Simulation summary

Ni (space group Fm-3m), -0.75% uniaxial strain along [110] by PBE -> magnetic moment per atom 0.67 μ_B/atom; vs experiment: unstrained Ni (fcc, Fm-3m): saturation moment per atom = 0.6 μB
VMoS2Se2 (space group P3m1, #156), +2.4% biaxial (0001) strain at constant perpendicular cell length by PBE+D3(BJ) -> magnetic moment per atom 0.13 μ_B/atom
FeK2As2O7 (space group P-421m, #113) by PBE+U -> magnetic moment per atom 0.00 μ_B/atom
TlFe3Te3 (space group P63/m, #176), +2.4% [0001] uniaxial strain by r2SCAN -> magnetic moment per atom 1.00 μ_B/atom
ScGdTe2 (space group R-3m, #166), ε = +1.6% along [1-100], all other strain components zero by PBEsol -> magnetic moment per atom 1.68 μ_B/atom
V4B6O15 (space group R3, #146) by PBE+U -> magnetic moment per atom 0.16 μ_B/atom
InCo4Ge (space group P-6m2, #187) by PW91 -> magnetic moment per atom 0.63 μ_B/atom
Ge2FeTaO6 (space group P4/mmm, #123) by PBE -> magnetic moment per atom 0.24 μ_B/atom
Ga4Mn (space group Im-3m, #229) by LDA -> magnetic moment per atom 0.00 μ_B/atom
NiCoFe (space group I4mm, #107), pressure: 4 GPa by PBEsol -> magnetic moment per atom 1.62 μ_B/atom; vs experiment: Fe0.3333Co0.3333Ni0.3333 (alloy, Fm-3m) at ambient pressure: saturation moment per atom = 1.7 μB (5 K, SQUID magnetometry)
Co2Fe (space group R3m, #160), under biaxial strain of +3% in the (10-10) plane by vdW-DF2 -> magnetic moment per atom 1.97 μ_B/atom
CoMnSr2O6 (space group Fm-3m, #225) by PBE -> magnetic moment per atom 0.58 μ_B/atom
PtPdCoMn (space group Pmm2, #25), in the MnCoPdNi lattice by PBEsol -> magnetic moment per atom 1.47 μ_B/atom
CrLi2OF4 (space group Cmcm, #63) by r2SCAN -> magnetic moment per atom 0.25 μ_B/atom
Mn2B2C (space group Cmcm, #63) by PBE -> magnetic moment per atom 0.96 μ_B/atom
CaCu5-type LaNi5 (space group P6/mmm) by PBE -> magnetic moment per atom 0.24 μ_B/atom
NiCo2Fe (space group P4/mmm, #123), ε = +2% along [100], all other strain components zero by LDA -> magnetic moment per atom 1.49 μ_B/atom
Cu3Ni2Co (space group Pmmm, #47) by SCAN -> magnetic moment per atom 0.48 μ_B/atom
CoFeB2 (space group Pmc21, #26) by PBEsol -> magnetic moment per atom 0.25 μ_B/atom
CoCa2AsO6 (space group C2/m, #12) by PBE+U -> magnetic moment per atom 0.00 μ_B/atom
AgNi2Mn3P3 (space group Amm2, #38) by RPBE -> magnetic moment per atom 0.74 μ_B/atom
Ni2CaSe4 (space group Fd-3m, #227) by r2SCAN -> magnetic moment per atom 0.29 μ_B/atom
Fe3Ni (space group Pm-3m), on the lattice of Fe3Pd by WC -> magnetic moment per atom 2.18 μ_B/atom
Cu2AgCo (space group R-3m, #166) by rSCAN -> magnetic moment per atom 0.46 μ_B/atom